{"formula": "Ag2Cu3NiSn2", "sg": "Pm", "case": "-3.6% biaxial strain in the (001) plane", "xc": "DFT-PBE", "(001) out-of-plane strain [%]": 6.915}
{"formula": "monoclinic ordered Ge0.375Si0.625", "sg": "Cm, monoclinic", "case": "at 6 GPa", "xc": "GFN1-xTB (tight binding)", "mean atomic volume [Å³ per atom]": 21.4}
{"formula": "tetragonal Al2CuCo", "sg": "P4/mmm, tetragonal", "case": "at 8 GPa", "xc": "WC", "net spin moment [μ_B/atom]": 0.08}
{"formula": "wurtzite GaAs", "xc": "DFT (LDA)", "lowest ω_opt(Γ) (< 0 if imaginary) [1/cm]": 54.20}
{"formula": "monoclinic AlYN2", "sg": "C2, monoclinic", "xc": "RPBE", "effective mass of electrons [m₀]": 0.68}
{"formula": "trigonal Mo2W2S5Se3", "sg": "P3m1, trigonal", "case": "+3.6% biaxial strain in the (0001) plane", "xc": "rVV10", "mean atomic volume [Å³ per atom]": 20.6}
{"formula": "monoclinic Ir2CoGeSi4", "sg": "Pm, monoclinic", "case": "at 12 GPa", "xc": "DFT-PBE", "unit cell dimension a [Å]": 5.234, "lattice constant b [Å]": 3.519, "c [Å]": 5.891, "density [g/cm^3]": 9.617, "nearest-neighbor distance averaged over all atoms [Å]": 2.348, "average of the 6 shortest interatomic distances from the Ge site [Å]": 2.532}
{"formula": "W3MoO12", "sg": "P4", "xc": "MACE-MPA-0 (machine-learned potential)", "lowest ω_opt(Γ) (< 0 if imaginary) [1/cm]": -100.8}
{"formula": "rhombohedral FeBi2ScO6", "sg": "R3, rhombohedral", "case": "+0.75% biaxial strain in the (0001) plane", "xc": "PBEsol+U", "remark": "not the ground state", "net spin moment [μ_B/atom]": 0.50}
{"formula": "SrPbCuO3", "sg": "Imm2", "case": "at 10 GPa", "xc": "MACE-MPA-0 (machine-learned potential)", "mean atomic volume [Å³ per atom]": 13.9}
{"formula": "cubic Nb", "sg": "Im-3m, cubic", "xc": "DFT-PBEsol", "density of electronic states g(E) within roughly 0.2 eV on either side of the Fermi level [states/eV per atom]": 1.488, "average band velocity magnitude at E_F [10⁵ m/s]": 5.719}
{"formula": "trigonal WSiC2", "sg": "P3m1, trigonal", "xc": "PET-OMat-S (machine-learned potential)", "heat of formation [eV atom⁻¹]": 0.22}
{"formula": "rhombohedral ordered Sn0.25Si0.25Ge0.5", "sg": "R3m, rhombohedral", "xc": "SevenNet-0 (machine-learned potential)", "heat of formation [eV atom⁻¹]": 0.06}
{"formula": "cubic PbSiO3", "sg": "Pm-3m, cubic", "xc": "revPBE", "bulk modulus B [GPa]": 181, "expt.": "PbSiO3 (P2/c): bulk modulus 52 GPa (synchrotron X-ray diffraction in a diamond anvil cell with helium)"}
{"formula": "tetragonal SnRuBa2O6", "sg": "P4/mmm, tetragonal", "xc": "DFT-PBEsol", "lowest ω_opt(Γ) (< 0 if imaginary) [1/cm]": 92.41}
{"formula": "SnSi3O8", "sg": "P-4", "case": "on the lattice of GeSi3O8", "xc": "DFT-PBE", "nearest-neighbor distance averaged over all atoms [Å]": 1.656, "average of the 4 shortest interatomic distances from the Sn site [Å]": 1.934}
{"formula": "cubic CoMo2", "sg": "Fm-3m, cubic", "case": "at 6 GPa", "xc": "SevenNet-0 (machine-learned potential)", "mean atomic volume [Å³ per atom]": 15.2}
{"formula": "cubic ZrBaO3", "xc": "WC", "theoretical min. direct gap [eV]": 3.306, "expt.": "smallest direct gap 5.3 eV (cubic perovskite, Gamma-Gamma)"}
{"formula": "InTlBi2", "sg": "P3m1", "xc": "DFT-r2SCAN", "heat of formation [eV atom⁻¹]": 0.07}
{"formula": "tetragonal Sn2Cs2Cl3Br3", "sg": "P4mm, tetragonal", "xc": "HSE06@PBE", "theoretical min. direct gap [eV]": 1.106, "expt.": "CsSnCl1.5Br1.5 (alloy, Pm-3m): band gap 2.26 eV (diffuse reflectance)"}
{"formula": "tetragonal AlInGa6N8", "sg": "P-42m, tetragonal", "xc": "HSE06@PBE", "theoretical band gap E_g [eV]": 2.77}
{"formula": "1T-CrTe2", "sg": "P-3m1, trigonal", "xc": "DFT (LDA)", "density of electronic states g(E) within roughly 0.2 eV on either side of the Fermi level [states/eV per atom]": 0.544, "average band velocity magnitude at E_F [10⁵ m/s]": 4.741, "spin polarization near E_F [%]": 56.15, "maximum local spin moment [μ_B]": 2.543}
{"formula": "fluorite TiO2", "sg": "Fm-3m", "xc": "DFT-PBE", "lowest ω_opt(Γ) (< 0 if imaginary) [1/cm]": -78.94, "average high-frequency dielectric constant": 9.773, "isotropically averaged refractive index n(λ → ∞)": 3.126, "refractive index difference n_e − n_o": 0.000, "expt.": "TiO2 (phase not stated): refractive index 2.58; TiO2 (rutile, P42/mnm): electronic permittivity 7.33 (low temperature), size of the birefringence 0.287 (at 589 nm)"}
{"formula": "geikielite (MgTiO3)", "sg": "R-3", "case": "+1% biaxial strain in the (0001) plane", "xc": "rigid-ion Morse (force field)", "mean atomic volume [Å³ per atom]": 10.7, "expt.": "unstrained MgTiO3 (R-3): volume 10.25 Å³/atom (diffraction)"}
{"formula": "monoclinic NiPS3", "sg": "C2/m, monoclinic", "case": "+1% biaxial strain in the (001) plane", "xc": "rev-vdW-DF2", "reciprocal of the direction-averaged inverse hole effective mass [m₀]": 0.786, "maximum local spin moment [μ_B]": 1.048, "E_strained − E_unstrained [meV per atom]": 1.828, "mean in-plane stress σ_∥ (positive = tensile) [GPa]": 1.739, "expt.": "unstrained NiPS3 (monoclinic layered honeycomb, C2/m): ordered moment 1.05 μB (for Ni, quoted from earlier experiment)"}
{"formula": "orthorhombic MoW2O9", "sg": "Cmmm, orthorhombic", "case": "+3% biaxial strain in the (001) plane", "xc": "DFT-PBEsol", "unit cell dimension a [Å]": 7.625, "lattice constant b [Å]": 13.17, "c [Å]": 3.789, "density [g/cm^3]": 5.303, "nearest-neighbor distance averaged over all atoms [Å]": 1.920, "shortest W nearest-neighbour distance [Å]": 1.894}
{"formula": "SiGe3O8", "sg": "Immm", "xc": "DFT-PBEsol", "reciprocal of the direction-averaged inverse hole effective mass [m₀]": 1.258}
{"formula": "monoclinic SnGeSi2O8", "sg": "Pm, monoclinic", "xc": "HSE06@PBE", "theoretical band gap E_g [eV]": 4.20}
{"formula": "KCrH3", "sg": "Pm-3m", "xc": "DFT-PBEsol", "remark": "without LO-TO splitting", "maximum zone-center phonon frequency (no LO-TO splitting) [1/cm]": 1095}
{"formula": "Ga3Al2P2As3", "sg": "R3m", "xc": "DFT-r2SCAN", "theoretical min. direct gap [eV]": 1.377}
{"formula": "tetragonal RuTiO4", "sg": "P-42_1m, tetragonal", "case": "-1% uniaxial strain along [001]", "xc": "DFT-r2SCAN", "density of electronic states g(E) within roughly 0.4 eV on either side of the Fermi level [states/eV per atom]": 0.466}
{"formula": "cubic BaF2", "sg": "Fm-3m", "case": "-2% biaxial strain in the (110) plane", "xc": "PW91", "E_strained − E_unstrained [meV per atom]": 5.577, "mean in-plane stress σ_∥ (positive = tensile) [GPa]": -1.942}